Calculated properties

PBEsol gives BiTaSe4 in Cmmm a ρ of 7.104 g/cc, an avg. NN distance r_NN of 2.596 angstrom, a cell length a of 9.262 angstrom, a cell parameter along the b axis of 9.362 angstrom, a unit-cell edge length c of 3.805 angstrom and a mean bond length between the Ta site and its 6 nearest neighbours of 2.557 angstrom.
GFN1-xTB (tight binding) gives orthorhombic Mo3ReS8 in Pmm2 (-1% equibiaxial strain in (010)) (remark: doubtful: it relaxed to a cell whose proportions differ from the given one's by over 8%) a N(E) within ~0.4 eV of E_F of 0.228 states/eV per atom, a strain-induced change in total energy of 2.050 meV atom⁻¹ and a mean in-plane stress σ_∥ (positive = tensile) of -1.823 GPa.
LDA gives wurtzite zinc telluride a low-frequency dielectric constant of 10.8. As measured, ZnTe (cubic, F-43m) has a static permittivity of 10.4 (300 K).
LDA gives trigonal GeIn3SbS7 in P3m1 a formation enthalpy of -0.55 eV per atom.
PET-OMAD-S+D3(BJ) (machine-learned potential) predicts that hexagonal ordered GaTe0.5Se0.5 in P-6m2 (+2% [11-20] uniaxial strain) has a strain-induced change in total energy of 2.196 meV atom⁻¹ and a uniaxial stress (tension positive) of 1.369 GPa.
Stillinger-Weber (force field) gives HgZn3S2Te2 in P3m1 (-3% biaxial strain in the (0001) plane) a cell volume per atom of 24.6 Å^3/atom.
r2SCAN+D3(BJ) gives ilmenite-type lithium niobate in R-3 a cell volume per atom of 10.9 Å^3/atom. As measured, it has a volume of 11.26 Å³/atom (diffraction).
PET-OMat-S (machine-learned potential) gives monoclinic Cd2Mn3O8 in C2/m a cell volume per atom of 11.9 Å^3/atom. Measurements on Cd2Mn3O8 (C2/m) find a volume of 11.22 Å³/atom (diffraction).
PBE predicts that Fe7Co in Im-3m (-3% uniaxial strain along [110], other dimensions held) has a N(E) within ~0.2 eV of E_F of 0.793 states/eV per atom, a spin polarization near E_F of 25.30 %, a maximum atom-resolved spin moment of 2.396 μB and a uniaxial stress (tension positive) of -10.11 GPa.
PBE+SOC gives trigonal ZrMoN2 in P-3m1 (+1% [1-100] uniaxial strain) a calculated electronic band gap of 0.00 eV.
vdW-DF-C09 predicts that CsCl-type MgRh in Pm-3m has a N(E) within ~0.2 eV of E_F of 0.605 states/eV per atom and a ⟨v_F⟩ of 6.141 10⁵ m/s.
GFN1-xTB (tight binding) predicts that 2H-tungsten diselenide in P63/mmc (remark: without LO-TO splitting) has a highest Γ-point phonon frequency of 311 cm⁻¹. Measurements on it find a highest zone-centre phonon of 310 cm⁻¹ (resonant Raman scattering).